Simulation summary

Formula, Space group, Theory, Result, expt.
trigonal CsNO₃, -, r2SCAN+D3, lattice constant a 10.806 Å; lattice constant c 7.656 Å, "a = 10.902, c = 7.74 Å (diffraction)"
LaSbS₂Br₂, P2₁/c, r²SCAN, lattice constant a 8.799 Å; lattice constant b 9.330 Å; lattice constant c 17.833 Å; cell angle β 103.91 degrees, -